Computed values

Compound & Space group & System & observed & Functional & Result \\
\hline
LuOBr & - & sheet, bilayer, parallel stacking, Br over Lu & - & r2SCAN+D4 & interlayer binding energy E_b of the two sheets 0.171 J/m² \\
RuFeK2O6 & Fm-3m & SL with (m, n) = (1, 1) & - & CHGNet 0.3.0 (machine-learned potential) & Hill shear modulus 47.54 GPa; Hill-averaged Young's modulus 126.7 GPa; Voigt-Reuss-Hill Poisson ratio ν_VRH 0.333; v_L (polycrystal) 6.550 km/s; speed of sound (shear waves, polycrystal) 3.279 km/s; Debye characteristic temperature from elastic data 472.7 K \\
PdCoB2 & Pmc2_1 & SL with (m, n) = (1, 1) & - & PET-OMat-S (machine-learned potential) & cell volume per atom 9.2 Å³ per atom \\
MgAuB4 & P6/mmm & 2 + 2 superlattice & - & AM05 & cell volume per atom 10.1 Å³ per atom \\
Nb2NaLiSe6 & Amm2 & - & - & r²SCAN & density 3.328 g cm⁻³; average distance from each atom to its closest neighbor 2.471 Å; lattice constant a 8.078 Å; unit cell dimension b 7.375 Å; unit cell dimension c 11.55 Å; avg. distance from Nb to its 4 NNs 2.414 Å \\
AlB2-type HfB2 & P6/mmm & - & volume 9.90 Å³/atom (diffraction) & LDA & cell volume per atom 9.5 Å³ per atom \\
InTiCu6 & Pmm2 & SL with (m, n) = (1, 1) & - & AM05 & DOS near E_F (about ±0.4 eV) 0.523 states/eV per atom \\
ZnPdPtSc & I-4m2 & - & - & LDA (VWN) & DOS near E_F (about ±0.4 eV) 0.407 states/eV per atom \\